DFT results

* A15 Nb$_3$Si [Pm$\bar{3}$n], (001) biaxial strain, ε = -1.5%: r2SCAN volume 16.3 Å³ per atom [observed: unstrained Nb3Si (Pm-3m): volume = 18.79 Å³/atom (diffraction)]
* InGaAs2 [P3m1]: BEEF-vdW volume 27.2 Å³ per atom
* Pd$_2$V [Immm], (010) biaxial strain, ε = +1%: PBEsol volume 13.9 Å³ per atom [observed: unstrained Pd2V (Immm): volume = 14.18 Å³/atom (diffraction)]
* cubic SnK$_2$Cl$_6$ [Fm$\bar{3}$m], uniaxial [110] strain of -1.5%: PBEsol volume 26.9 Å³ per atom [observed: unstrained SnK2Cl6 (Fm-3m): volume = 27.64 Å³/atom (diffraction)]
* ZrTiTa2N4 [Pmm2], +1% biaxial strain in the (001) plane: PET-OMAD-S (machine-learned potential) volume 10.6 Å³ per atom
* Mg2NiAg [Fm-3m]: MACE-MPA-0 (machine-learned potential) volume 16.4 Å³ per atom
* Pb2Zn3S5 [R3m], at 4.5 GPa: optB88-vdW volume 23.7 Å³ per atom
* AlPt$_7$ [Fm$\bar{3}$m], at 6 gigapascals: GFN1-xTB (tight binding) volume 15.8 Å³ per atom
* Cd3S2Se [C2/c]: GAM volume 23.6 Å³ per atom
* Ga1 Mg1 S1 Sc1 Se2 Te1 [P1]: r2SCAN volume 28.3 Å³ per atom
* NiPtFe$_2$N [P4/mmm], at 5 gigapascals: MACE-MPA-0 (machine-learned potential) volume 10.9 Å³ per atom
* NbTe$_2$ [P6$_3$/mmc], (0001) biaxial strain, ε = -1%: r2SCAN+D3(BJ) volume 26.3 Å³ per atom [observed: unstrained NbTe2 (C2/m): volume = 26.20 Å³/atom (diffraction)]
* ScYO$_3$ [Pnma], uniaxial [100] strain of +1%: r2SCAN volume 12.4 Å³ per atom
* Al$_4$Pt$_3$Ru [P4/mmm]: LDA volume 13.6 Å³ per atom
* TaWMo2C4 [P3m1]: r2SCAN volume 10.7 Å³ per atom
* Sn$_2$Pd$_2$Sr [P4/nmm]: PET-MAD-S 1.6 (machine-learned potential) volume 23.4 Å³ per atom